First-principles data

HSE06 run on Sc2InAlGa2N6 (Pm) finished: average volume per atom = 10.3 A^3/atom
PBEsol run on InB3P2As2 (Amm2) finished: average volume per atom = 15.9 A^3/atom
r²SCAN run on PtAu5 (Cmmm), ε_biax = -1.2% in the (100) plane finished: average volume per atom = 17.0 A^3/atom
rigid-ion Morse (force field) run on h-MgO (P63/mmc) finished: average volume per atom = 11.3 A^3/atom [lab value: MgO (Fm-3m): volume = 9.35 Å³/atom (300 K, diffraction)]